DFT results

HfMg<sub>6</sub>O<sub>8</sub> (Fm-3m) / LDA+U / mean electron mass: 0.37 electron masses
Be<sub>2</sub>KCsBr<sub>6</sub> (Cm), ε<sub>biax</sub> = -0.75% in the (100) plane / DFT (PBEsol) (remark: without LO-TO splitting) / top optical phonon: 545 cm⁻¹
AgLiTeBr<sub>6</sub> (R3) / r²SCAN+rVV10 (remark: doubtful) / mean electron mass: 2.85 electron masses
Ga<sub>3</sub>B<sub>2</sub>NAs<sub>4</sub> (R3m), constrained to the Ga<sub>3</sub>B<sub>2</sub>NP<sub>4</sub> lattice / hybrid DFT (HSE06) / theoretical band gap: 0.00 eV
RuMgO<sub>4</sub> (P2/c) / r²SCAN+rVV10 / energy of formation: -1.61 eV per atom
Zn<sub>3</sub>CdMgSe<sub>5</sub> (R3m) / DFT (PBEsol) / energy of formation: -0.74 eV per atom
Al<sub>2</sub>Ga<sub>2</sub>N<sub>3</sub>P (Cmm2) / hybrid DFT (HSE06) / theoretical smallest direct gap: 0.927 eV
Ru<sub>4</sub>FeMnZr<sub>2</sub> (I4/mmm) / PET-OMat-S (machine-learned potential) / energy of formation: -0.23 eV per atom
TaTiSi<sub>2</sub> (Immm) / rev-vdW-DF2 / energy of formation: -0.37 eV per atom
phosphorus (P) (P2/m), uniaxially strained by +1% along [010] / r²SCAN+D3(BJ) / volume: 20.0 Å³ per atom [lab value: unstrained P (Cmce): volume 19.03 Å³/atom (293 K, diffraction)]
GaRh<sub>2</sub>V (P4/mmm) / hybrid DFT (HSE06) (remark: doubtful: it includes the strain energy of another functional's geometry) / energy of formation: -0.71 eV per atom
B35 iron germanide / DFT (r2SCAN) / lowest optical phonon at the zone centre (negative if imaginary): 112.0 cm⁻¹
marcasite iron ditelluride / DFT (r2SCAN) (remark: without LO-TO splitting) / top optical phonon: 269 cm⁻¹
AlCa<sub>3</sub>O (Pm-3m), uniaxially strained by -1% along [110] / DFT (PBEsol) / density of states within about 0.2 eV of the Fermi level: 0.712 states/eV per atom
WNb (Cmmm) / RPA@r²SCAN / energy of formation: -0.03 eV per atom
YLa<sub>2</sub>F<sub>3</sub>At<sub>6</sub> (Cm) / r²SCAN+rVV10 / volume: 31.7 Å³ per atom
Al<sub>4</sub>PAs<sub>3</sub> (Pm) / DFT (LDA) (remark: doubtful) / mean electron mass: 0.31 electron masses
Mg<sub>6</sub>CdZn<sub>2</sub>W<sub>3</sub> (Fmmm) / HSE12 / density of states within about 0.4 eV of the Fermi level: 0.545 states/eV per atom
Ni<sub>4</sub>VNb (Cmmm) / PET-OMat-S (machine-learned potential) (remark: doubtful: the cell and its end members may not have kept one structure) / energy of mixing from NbNi2 and VNi2 in the I4/mmm structure: 23.03 meV/atom
Pb<sub>4</sub>GeTe<sub>5</sub> (Immm) / DFT (r2SCAN) / mean electron mass: 0.13 electron masses
Zn<sub>6</sub>Ni<sub>3</sub>RhCo<sub>2</sub> (Immm) / DFT (LDA) / density of states within about 0.4 eV of the Fermi level: 0.742 states/eV per atom
ZnAg<sub>2</sub>SiS<sub>4</sub> (I-42m) / DFT (r2SCAN) / density: 4.373 g/cm³ / mean distance to the nearest neighbour: 2.271 Å / lattice constant a: 5.254 Å / lattice constant c: 12.03 Å / mean distance from the Ag site to its 4 nearest neighbours: 2.547 Å [lab value: ZnAg2SiS4 (monoclinic, Pc): density 4.366 g/cm³ (calculated from X-ray cell)]
AgNaS (Cmme) / DFT (PBEsol) / volume: 23.6 Å³ per atom
YLa<sub>2</sub>Mg (P4mm), ε<sub>biax</sub> = -0.8% in the (001) plane / DFT (LDA) / volume: 29.2 Å³ per atom
Li<sub>2</sub>NaF<sub>3</sub> (Immm) / r²SCAN+SOC (remark: doubtful) / hole mass (harmonic mean over directions): 2.433 m_e
hydrogen (H) (I4/mmm), pressure: 3 GPa / HSE06+D3 / lowest optical phonon at the zone centre (negative if imaginary): 280.2 cm⁻¹
In<sub>2</sub>ScAlN<sub>4</sub> (R-3m) / DFT (PBEsol) / bulk modulus: 204 GPa
Ba2LuTaO6 (Fm-3m) / SCAN+rVV10 / volume: 14.6 Å³ per atom
In<sub>5</sub>Cu<sub>2</sub>Sr (C2/m) / hybrid DFT (HSE06) / volume: 23.3 Å³ per atom
IrTiGe (P6<sub>3</sub>/mmc) / DFT (PBEsol) / bulk modulus: 211 GPa
CdMgO<sub>2</sub> (Pmmn) / DFT (PBEsol) / bulk modulus: 151 GPa
ZnAg3 (Pm-3m) / DFT (LDA) / theoretical band gap: 0.00 eV